First-principles data

| formula | space group | case | method | remark | result | experiment |
|---|---|---|---|---|---|---|
| Ti3AlC2 | P63/mmc | - | DFT-LDA | - | density of states within about 0.4 eV of the Fermi level 0.336 states/eV per atom | - |
| monoclinic LaY₃O₆ | Cm | +0.8% strain applied along the [001] axis | MACE-MPA-0 (machine-learned potential) | - | volume 14.6 Å³ per atom | - |
| rhombohedral YSc₂In₂N₅ | R3m | +0.75% strain applied along the [11̄00] axis | DFT (PBE) | - | calculated band gap 0.76 eV | - |
| ZB GaAs | - | +3% biaxial strain parallel to (001), zero out-of-plane strain | GFN1-xTB (tight binding) | without LO-TO splitting | highest zone-center phonon frequency 192 cm⁻¹ | unstrained GaAs (F-43m): highest zone-centre phonon 268.2 cm⁻¹ (far-infrared ellipsometry) |
| orthorhombic Ge₇Si | Amm2 | - | DFT (PBEsol) | - | volume 22.6 Å³ per atom | - |
| wurtzite AlSb | P63mc | -1.2% biaxial strain in the (0001) plane | GW (G0W0 from LDA) | - | calculated band gap 1.36 eV | unstrained AlSb (zincblende, F-43m): band gap 1.62 eV |
| Sb₂AsPS₈ | - | two-dimensional structure | DFT-LDA | - | calculated band gap 0.92 eV | - |
| trigonal Ba₂LaRu₃O₉ | P3̄m1 | - | PET-OMat-S (machine-learned potential) | - | shear modulus (Hill average) 55.59 GPa; Young's modulus (Hill average) 149.4 GPa; elastic constant C11 240.8 GPa; elastic constant C12 119.2 GPa; elastic constant C13 117.0 GPa; elastic constant C33 244.4 GPa | - |
| trigonal In₆N₅P | P3m1 | - | PET-MAD-S 1.6 (machine-learned potential) | - | lowest optical phonon at the zone centre (negative if imaginary) 37.60 cm⁻¹ | - |
| orthorhombic NbZrP | Pnma | - | DFT (PBE) | - | calculated band gap 0.00 eV | - |
| CuAu-type MgIn | - | +1% isotropic strain within the (110) plane | AM05 | without LO-TO splitting | highest zone-center phonon frequency 208 cm⁻¹ | - |
| Mg3Zn2S3Se2 | R3m | - | SevenNet-l3i5 (machine-learned potential) | - | shear modulus (Hill average) 18.43 GPa; Young's modulus (Hill average) 49.78 GPa; elastic constant C11 87.63 GPa; elastic constant C12 43.51 GPa; elastic constant C13 36.90 GPa; elastic constant C33 89.48 GPa | - |
| tetragonal PdNiPb | P4/nmm | - | r2SCAN meta-GGA | - | density of states within about 0.2 eV of the Fermi level 0.524 states/eV per atom | - |
| α-quartz SiO2 | P3221 | +1% biaxial strain in the (0001) plane | HSE06@PBE | - | calculated band gap 7.63 eV | unstrained SiO2 (quartz, P3121): band gap 9.0 eV (approximate) |
| InGaSb2 | P3m1 | - | DFT-LDA | - | volume 30.5 Å³ per atom | - |
| Zn2PF | P-6m2 | - | r2SCAN+D3(BJ) | - | formation energy -1.00 eV per atom | - |